Calculated properties

## Fe1 Ru1 V2 in P4/mmm, biaxially strained by +1.6% in the (100) plane
DFT (PBE) results
net magnetic moment: 0.31 μB/atom

## Ta5W2C7 in R-3m, +1% uniaxial strain along [1-100]
PET-OMat-S (machine-learned potential) results
energy relative to the unstrained cell: 1.519 meV/atom
uniaxial stress, positive in tension: 4.122 GPa

## ordered BaZr0.5Ti0.5O3 in P4/mmm, -2.4% (100) biaxial strain, out-of-plane dimension fixed
PET-OMat-S (machine-learned potential) results
energy relative to the unstrained cell: 20.09 meV/atom
mean in-plane stress, positive in tension: -10.05 GPa

## rutile-type magnesium fluoride
DFT (PBE) results
hole mass (harmonic mean over directions): 3.101 m_e

## C3 Ge1 Sn4 in R3m
rev-vdW-DF2 results
density: 6.371 g/cm³
mean distance to the nearest neighbour: 2.256 Å
lattice constant a: 3.717 Å
lattice constant c: 38.14 Å
mean distance from the Sn site to its first shell of neighbours: 2.241 Å

## ordered CdS0.25Se0.5Te0.25 in Pm
PET-MAD-S 1.6 (machine-learned potential) results
volume: 29.4 Å³/atom

## Ba1 Hf1 O6 Ti2 in P4/mmm
PET-OMat-S (machine-learned potential) results
elastic constant C44: 3.44 GPa
Poisson's ratio (Hill average): 0.420
longitudinal speed of sound in a polycrystal: 5.426 km/s
transverse speed of sound in a polycrystal: 2.011 km/s
elastic Debye temperature: 295.3 K

## Bi1 Ga5 Sb4 in I-4m2, in the In5Sb4Bi lattice
DFT (PBE) results
remark: without LO-TO splitting
highest zone-center phonon frequency: 165 cm-1

## Mn1 Zn4 in Im-3m, +2% uniaxial strain parallel to [001]
PET-OMat-S (machine-learned potential) results
remark: not the ground state
energy relative to the unstrained cell: 0.608 meV/atom
uniaxial stress, positive in tension: 0.501 GPa

## Ge1 Sb2 Se1 Te3 in R3m, -1.5% uniaxial strain parallel to [11-20]
rev-vdW-DF2 results
lattice constant a: 4.220 Å
lattice constant c: 40.68 Å
density: 6.236 g/cm³
mean distance to the nearest neighbour: 2.925 Å
shortest distance from Se to its first shell of neighbours: 2.856 Å
longest distance from Se to its first shell of neighbours: 3.129 Å

## O6 Pb2 Sn1 Ti1 in Pmm2, sheared by +1.8% between the [010] and [001] axes
r2SCAN meta-GGA results
theoretical smallest direct gap: 2.713 eV

## TaNb5As2P4 in Imm2
SevenNet-0 (machine-learned potential) results
volume: 16.8 Å³/atom

## C2 Ta1 Zr1 in R-3m, in the HfZrC2 lattice
DFT (PBEsol) results
theoretical band gap: 0.00 eV

## CsCl-type iron monoaluminide
revPBE results
net magnetic moment: 0.36 μB/atom

## O8 Sc1 Ta2 Y1 in P2
DFT-LDA results
shortest distance from Y to its first shell of neighbours: 2.180 Å
longest distance from Y to its first shell of neighbours: 2.319 Å

## Fe in Fm-3m, -0.8% biaxial strain in the (001) plane
DFT-LDA results
remark: doubtful
density of states within about 0.2 eV of the Fermi level: 1.553 states/eV per atom
mean Fermi velocity: 4.038 10⁵ m/s

## In1 Li2 Sn1 in Fm-3m, under an applied pressure of 6 GPa
r2SCAN meta-GGA results
volume: 17.3 Å³/atom

## Al1 B1 P2 in C2/m
PET-MAD-S 1.6 (machine-learned potential) results
volume: 14.7 Å³/atom

## delafossite YCuO2 in R-3m, at 1.5 GPa
mBJ results
mean electron effective mass: 0.71 m_e

## Co1 O4 Sb1 Zn1 in P4_322
r2SCAN meta-GGA results
theoretical gap between filled and empty bands at the mesh's k-points, which can be wider than the band gap (0 if under 0.1 eV): 0.00 eV

## ordered CdS0.6Se0.2Te0.2 in Imm2, under an applied pressure of 2 GPa
DFT (PBE) results
lattice constant a: 4.288 Å
lattice constant b: 4.288 Å
lattice constant c: 30.02 Å
density: 5.203 g/cm³
mean distance to the nearest neighbour: 2.589 Å
shortest distance from S to its first shell of neighbours: 2.554 Å

## B2 Ba1 Cr2 O7 in C2
PBE+U results
formation energy: -2.58 eV/atom

## Co1 F4 Mn1 in Cmm2
DFT (PBE) results
volume: 12.7 Å³/atom

## KBiTi2O6 in Fm-3m, at 8 GPa
GLLB-SC results
mean electron effective mass: 0.37 m_e

## NbWCN in P3m1, +1.2% biaxial strain in the (0001) plane
DFT (PBE) results
theoretical band gap: 0.00 eV

## Al1 Lu4 Nb1 O10 in Cc
SevenNet-l3i5 (machine-learned potential) results
volume: 14.2 Å³/atom

## antiperovskite Fe3GaN
r2SCAN meta-GGA results
remark: without LO-TO splitting
highest zone-center phonon frequency: 638 cm-1

## BaAl2Si2 in Pnma
DFT (PBE) results
volume: 23.5 Å³/atom
measured: volume 23.17 Å³/atom (90 K, diffraction)

## IrCo2 in P-3m1, +2.4% uniaxial strain along [0001], other dimensions held
DFT (PBEsol) results
remark: not the ground state
net magnetic moment: 1.16 μB/atom

## PdNi3Ge2Si2 in Pm
PBE+rVV10L results
volume: 13.6 Å³/atom

## KLiO2 in P63/mmc
mBJ results
theoretical smallest direct gap: 5.615 eV

## ordered Zn0.5Cd0.5SiO3 in Cm, biaxially strained by +0.75% in the (010) plane
PET-OMat-S (machine-learned potential) results
energy relative to the unstrained cell: 1.266 meV/atom
mean in-plane stress, positive in tension: 2.679 GPa